Computed values

compound, symmetry, system, method, volume [Å³/atom], observed
Cd₇HgSeTe₇, No. 160, -, Stillinger-Weber (force field), 33.1, -
Rb₂FeF₅, No. 123, -, HSE06, 19.7, Rb2FeF5 (Pnma): volume 16.48 Å³/atom (diffraction)
Pt₃CuAl₂, No. 156, -, HSE06, 14.6, -
CoCu4Al5, C2/m, -, r2SCAN, 13.4, -
La₂GeCl₂, No. 166, -, rev-vdW-DF2, 30.3, -
TiCr2Ag9, P4/mmm, -, MACE-MPA-0 (machine-learned potential), 17.9, -
RuCo2Ni2Si10, R3m, -1.2% uniaxial strain along [0001], PBEsol, 13.0, -
Ni₂AgCu₂, No. 107, -, EAM (force field), 12.8, -
Pd₇Pb, No. 225, at 6 GPa, CHGNet 0.3.0 (machine-learned potential), 15.7, -
Mo₃Te₄, No. 148, uniaxial strain ε = -2% along [0001], PET-MAD-S 1.6 (machine-learned potential), 26.2, "unstrained Mo3Te4 (R-3): volume 24.94 Å³/atom (293 K, diffraction)"
FeCdSn₅, No. 40, -, r2SCAN, 24.0, -
RuIrO₄, No. 65, uniaxial strain ε = +1% along [010], PET-OMat-S (machine-learned potential), 10.9, -